Calculated properties

When ordered In0.5Ga0.5Te (space group P-6m2, No. 187) is calculated with vdW-DF, the calculated bandgap energy is 0.2 eV.

When Cs2Ge2Cl3Br3 (space group Cm) (+1.2% biaxial strain in the (001) plane) is calculated with DFT-LDA, the calculated bandgap energy is 0.4 eV.

When VWSb2 (space group P-3m1, No. 164) is calculated with LAK, the calculated bandgap energy is 0.0 eV.

When MoSi3C4 (space group P3m1, No. 156) (strained +1.5% in shear between [11-20] and [1-100]) is calculated with DFT (PBEsol), the calculated bandgap energy is 0.0 eV.

When W2SnMoSe4Te4 (space group Cm, No. 8) ((100)-plane biaxial strain: +2%) is calculated with rev-vdW-DF2, the calculated bandgap energy is 0.0 eV.

When VMoN2 (space group P3m1, No. 156) ((0001)-plane biaxial strain: -1.5%) is calculated with DFT (PBE), the calculated bandgap energy is 0.0 eV.

When ordered AuCl0.8Br0.2 (space group I4/mmm, No. 139) is calculated with r2SCAN meta-GGA (remark: doubtful: it relaxed to a cell whose proportions differ from the given one's by over 8%), the calculated bandgap energy is 0.1 eV.

We ran AM05 on K2MgNiF6 (space group Fm-3m, No. 225) (at p = 5 GPa) and found that its calculated bandgap energy is 1.1 eV.

We ran PW91 on In2GaAlN4 (space group P-42m, No. 111) and found that its calculated bandgap energy is 0.7 eV.

When Li8VO6 (space group R-3, No. 148) ((0001)-plane biaxial strain: -2%) is calculated with DFT (PBE), the calculated bandgap energy is 0.0 eV.

We ran vdW-DF-cx on BiSbTe3 (space group P21/m, No. 11) ((001)-plane biaxial strain: -0.5%) and found that its calculated bandgap energy is 0.2 eV.

When ordered Ge1.5Si1.5N4 (space group R3, No. 146) is calculated with DFT (PBEsol), the calculated bandgap energy is 3.2 eV.

When ordered Hf0.25Zr0.75O2 (space group P-4m2, No. 115) (strained +5.4% in shear between [110] and [001]) is calculated with DFT (PBEsol), the calculated bandgap energy is 4.1 eV.

When Rb2PbSnI6 (space group P4/mmm) is calculated with HSE06@PBE, the calculated bandgap energy is 1.3 eV.

When BiCoS3 (space group P4mm, No. 99) is calculated with DFT (PBE), the calculated bandgap energy is 0.0 eV.

In the lab, HgCl2 (Pnma) shows a band gap of 4.4 eV. When HgCl2 (space group I-42d, No. 122) is calculated with HSE06@PBE, the calculated bandgap energy is 3.4 eV.

In experiments on PbSnO3 (Fd-3m), the band gap is 2.8 eV (powder, UV-vis diffuse reflectance). We ran WC on cubic perovskite PbSnO3 and found that its calculated bandgap energy is 1.4 eV.

When ZrWS4 (space group P-6m2) (-2% biaxial strain in the (0001) plane) is calculated with DFT (PBEsol), the calculated bandgap energy is 0.0 eV.

As measured, NbGe2 (phase not stated) has a band gap of 0 eV (metallic, no gap). When NbGe2 (space group I4/mmm, No. 139) is calculated with r2SCAN meta-GGA, the calculated bandgap energy is 0.0 eV.

We ran PBEsol0 on α-CsPbBr3 and found that its calculated bandgap energy is 3.1 eV.

As measured, W0.5Mo0.5Se2 (monolayer, P63/mmc) has an optical gap of 1.57 eV (monolayer, 300 K, photoluminescence). We ran GW (G0W0@PBE) on ordered W0.5Mo0.5Se2 (space group P-6m2, No. 187) ((0001)-plane biaxial strain: +2.25%) and found that its calculated bandgap energy is 1.1 eV.

When a sheet of ScSbSeTe2 (on the lattice of AsSbSeTe2) is calculated with DFT (PBE), the calculated bandgap energy is 1.0 eV.

We ran HSE06@PBE on AlInSb2 (space group P-4m2) (-0.75% uniaxial strain along [001]) and found that its calculated bandgap energy is 1.4 eV.

As measured, Al (Fm-3m) has a band gap of 0 eV (a metal, no gap). We ran DFT (PBEsol) on Al (space group R-3c) and found that its calculated bandgap energy is 0.0 eV.